Y2CdGe2 in P4/mbm, Zn-on-Cd substitution (ZnCd), 1 in 6
functional: HSE06 hybrid DFT
substitution energy: 0.13 eV

TiNbCN in C2/m, (100)-oriented surface, 8.7 Å film
functional: DFT (PBEsol)
theoretical band gap: 0.00 eV

SrRuGe3 in I4mm, (100)-oriented surface, 11.1 Å film
functional: r2SCAN+SOC
theoretical band gap: 0.00 eV

magnesium chromite (MgCr2O4) in Cmcm
functional: B3LYP
remark: not the ground state
theoretical largest eigenvalue gap in the neighborhood of the Fermi level: 3.424 eV
theoretical HOMO-LUMO energy gap ΔE_HL: 3.424 eV
maximum spin magnetic moment on a single atom: 2.585 μB
expt.: MgCr2O4 (Fd-3m): band gap = 2.98 eV (nanostructure); MgCr2O4 (I41/amd): ordered moment = 2.08 μB (for Cr, neutron diffraction)

TiW6 in R-3, (11-20)-oriented surface, 5.9 Å film
functional: r2SCAN meta-GGA
electronic density of states near the Fermi level (within about 0.2 eV): 1.044 states/eV per atom

Cd2Al8Sb2AsP5Se2 in Pm
functional: r2SCAN meta-GGA
remark: doubtful
conduction-band effective mass: 0.38 m₀

Mg2CdAg3Cu2 in C222
functional: SevenNet-l3i5 (machine-learned potential)
polycrystalline shear wave velocity: 1.589 km/s
θ_D from elastic constants: 208.3 K

TaIrRhZn in I-4m2, neutral Ta-site vacancy (VTa), 32-atom cell
functional: DFT (PBEsol)
electronic density of states near the Fermi level (within about 0.4 eV): 0.409 states/eV per atom

RaPbTeO6 in P312, (11-20)-oriented surface, 8.3 Å film
functional: r2SCAN+rVV10
remark: doubtful: the cell isn't fully relaxed
electron affinity: 5.23 eV

Ag2GeS3 in Cm, Re substituting for Ge, 1 in 6
functional: r2SCAN meta-GGA
unit-cell parameter a: 7.051 Å
cell parameter along the b axis: 11.77 Å
lattice parameter c: 6.468 Å
⟨d⟩ from the doped site to its 4 NNs: 2.234 Å
relative variation of the volume per atom: -0.027 %

PdGeS3 in C2/m, Si-on-Ge substitution (SiGe), 1 in 6
functional: rVV10
substitution energy: -0.88 eV

MgZr in P4/nmm, (101)-oriented surface, 8.7 Å film
functional: r2SCAN+SOC
theoretical band gap: 0.00 eV

LaIrRhSnP in P4/nmm, neutral La-site vacancy (VLa), 30-atom cell, from the pure elements
functional: DFT (PBEsol)
defect formation enthalpy ΔH_f: 4.69 eV

Pd8Au2Te in C2/m, (100)-oriented surface, 20.6 Å film
functional: HSE12s
theoretical band gap: 0.00 eV

ScRu2Ga2 in P4/mbm, (100)-oriented surface, 14.1 Å film
functional: HSE06 hybrid DFT
workfunction: 4.39 eV

Ti4CuZn in P4/mmm, (110)-oriented surface, 10.3 Å film
functional: r2SCAN meta-GGA
specific surface energy: 2.12 J m-2

Sc2Ni5Cu5 in Pmmm, La-on-Sc substitution (LaSc) (next to 10 Cu and 8 Ni), 1 in 4
functional: rev-vdW-DF2
remark: doubtful: it includes the strain energy of another functional's geometry
substitution energy: -0.26 eV

LaIr3Ni2 in P6/mmm
functional: r2SCAN meta-GGA
electronic density of states near the Fermi level (within about 0.4 eV): 0.865 states/eV per atom

Mn5FeCo6 in Cmmm
functional: DFT (PBEsol)
remark: without LO-TO splitting
ω_max(Γ): 316 1/cm

La2TiIr3Si4 in P-4m2, neutral Si-site vacancy (VSi) (site 3 of 3), 30-atom cell, from the pure elements
functional: SOGGA
remark: doubtful: it includes the strain energy of another functional's geometry
defect formation enthalpy ΔH_f: 3.12 eV

Bi2Sb2Ga2Te9, sheet
functional: HSE06 hybrid DFT
electron affinity: 4.10 eV

Mg4IrCu in P4/mmm
functional: r2SCAN meta-GGA
average volume per atom: 17.0 Å³/atom

HfZr2S6 in P-31m, atomically thin sheet, 2 layers
functional: HSEsol
theoretical smallest direct gap: 2.325 eV

TaW2Mo2 in R-3m, (0001)-oriented surface, 13.7 Å film
functional: HSE06 hybrid DFT
electronic density of states near the Fermi level (within about 0.2 eV): 0.555 states/eV per atom